r2SCAN+rVV10 gives Ba2Mo3O10 in C2/m a ρ_calc of 6.00 g/cc, a decomposition energy ΔEd (compound minus competing phases) of 68 meV atom⁻¹, a cohesive energy of 5.99 eV atom⁻¹ and a DOS(EF) of 0.03 per eV per atom. r2SCAN+rVV10 predicts that an In3AsSe6(001) slab in P-1 has a surface formation energy of 0.17 J m⁻². r²SCAN predicts that a RbNbO8P2(001) slab in P2_1/c has a valence band maximum below the vacuum level of 7.24 eV. spin-polarised G0W0 from r2SCAN gives MoTaCa2O6 in P2_1/m (start: r²SCAN) a G0W0 quasiparticle energy of the lowest unoccupied d level measured from EC (r2SCAN start) of 0.00 eV. r²SCAN gives Ni5Li2Si in Pbam an E_form of -0.19 eV atom⁻¹. r2SCAN+rVV10 gives ScYSe3 in Pnma a calculated band-gap energy of 1.62 eV. phonons at Γ and the response to a field (r2SCAN+U) gives TiGe2O6 in C2/c a zero-frequency dielectric constant ε(0) given to AMSET of 10.5 and an effective polar phonon energy of 73 meV. r²SCAN gives AcSiSe3 in P2_1/c a ρ_calc of 5.81 g/cc, a decomposition energy ΔEd (compound minus competing phases) of -84 meV atom⁻¹ and a cohesive energy of 4.66 eV atom⁻¹. r²SCAN predicts that wolframite-type ScNbO4 in P2/c has a ρ_calc of 4.80 g/cc, a decomposition energy ΔEd (compound minus competing phases) of -54 meV atom⁻¹ and a cohesive energy of 7.00 eV atom⁻¹. r²SCAN gives CuAsSe in Pmn2_1 an E_form of -0.06 eV atom⁻¹. linear response in r2SCAN predicts that Nb4GaC3 in P63/mmc has a λe-ph of 0.41. r2SCAN, with independent particles gives Co12DyB6 in R-3m a k (film, λ = 193 nm) of 2.13 and a film RI at 193 nm of 1.83. a model fitted to full electron-phonon transport (PBEsol, on bands fitted to HSE06's, with spin-orbit coupling) predicts that AgBSe2 in I-42d has a maximum n-type power factor (direction-averaged, from a model fitted to full matrix elements) of 12 μW/(cm K²). GGA-PBEsol gives the (010) surface of Si2ON2 in Cmc21 a surface formation energy of 2.17 J m⁻². r2SCAN+rVV10 predicts that Pt2GaSb in Pmn21 has an E_form of -0.54 eV atom⁻¹. r²SCAN predicts that Sr3ZnON2 in P4/mmm has an E_form of -1.36 eV atom⁻¹. Boltzmann equation in r2SCAN+U predicts that VTi2O4 in C2/m (temperature: 300) (remark: without scattering by spins) has a directionally averaged κL at 300 K (BTE, r2SCAN+U) of 18.98 W/(m·K), a lattice thermal conductivity κl along the lowest-conductivity direction, calculated with r²SCAN+U at 300 K of 13.92 W/(m·K) and a κ_lat anisotropy (most conductive over least conductive direction) at T = 300 K calculated with r2SCAN+U of 1.59. r²SCAN predicts that Zr3SnN in Pm-3m (remark: the magnetic order is undecided) has a site magnetic moment (max.) of 0.23 μB, a volume magnetization μ0M of 0.24 T, a magnitude of the spin polarisation of the Fermi-level density of states of 53 % and a min(E_non-FM) − EFM of 6 meV per magnetic atom. r²SCAN gives AlZn2CuS4 in I-4 a ρ_calc of 3.83 g/cc and a cohesive energy of 3.75 eV atom⁻¹. r²SCAN predicts that CsCl-type InY has an E_form of -0.60 eV atom⁻¹. r2SCAN, intrinsic part, bands filled at 300 K predicts that Pt2ThLi2 in R-3m has a r2SCAN spin Hall conductivity with spin polarization parallel to the spin current of 308 ħ/e S/cm and a r2SCAN SHC of 645 ħ/e S/cm. r2SCANh gives zincblende InP (remark: without LO-TO splitting) a highest-frequency Γ mode without LO–TO splitting of 300 cm-1. In experiments on it, the highest zone-centre phonon is 308.2 cm⁻¹ (zincblende, 4.2 K, quoted from earlier work). r²SCAN predicts that Ir2Hf3Y in Fmm2 has a ρ_calc of 13.41 g/cc, a decomposition energy ΔEd (compound minus competing phases) of 126 meV atom⁻¹, a cohesive energy of 6.95 eV atom⁻¹ and a DOS(EF) of 0.74 per eV per atom. GGA-PBEsol gives HgTe in F-43m a modulus of rigidity of 14 GPa and an E of 38 GPa. Experiment gives it a shear modulus of 14.7 GPa and a Young's modulus of 39.4 GPa (290 K, Hill average from single-crystal stiffnesses). r²SCAN gives the (201) surface of La4S3 in Cmmm an E_vac − EF of 2.44 eV. r²SCAN predicts that In6La5Sr in Immm has a magnetic moment of 0.00 μB per atom. G0W0 from r2SCAN predicts that YPt2In in P63/mmc has a G0W0 electron lifetime at 2 eV of 7.4 fs, an electron λ_inel (2 eV, G₀W₀) of 3.5 nm, an electron λ_inel (5 eV, G₀W₀) of 1.0 nm, a G0W0 hole lifetime at 2 eV of 8.6 fs and a hot-hole inelastic mean free path λh at 2 eV from one-shot GW of 1.8 nm. r²SCAN gives hcp Li a volume per atom of 21.0 Å^3/atom. In the lab, it shows a volume of 21.34 Å³/atom (78 K, diffraction). r2SCAN0 gives Ta2Zn3O8 in C2/c an E_form of -2.50 eV atom⁻¹. r²SCAN predicts that BaGa2Se4 in Cccm has a lattice thermal conductivity along the a axis at 300 K from the Boltzmann transport equation with r2SCAN of 4.07 W/(m·K), a lattice contribution to the thermal conductivity along b at 300 K (Boltzmann transport, r2SCAN meta-GGA) of 1.58 W/(m·K), a κph ∥ c (300 K, BTE, r2SCAN) of 1.37 W/(m·K), a κ-weighted median phonon MFP (r2SCAN, BTE, 300 K) of 23.8 nm, a directionally averaged lattice thermal conductivity κl at 300 K for a monoisotopic composition (Peierls–Boltzmann equation, r2SCAN) of 2.38 W/(m·K) and a four-phonon scattering fraction for heat-carrying modes at 300 K from the Boltzmann transport equation with r2SCAN of 7.9 %. r²SCAN predicts that YSi2 in P6/mmm has a volume per atom of 19.1 Å^3/atom. In the lab, it shows a volume of 17.53 Å³/atom (diffraction). r²SCAN gives PbZrO4 in I41/a an ε_elec from r2SCAN of 6.01.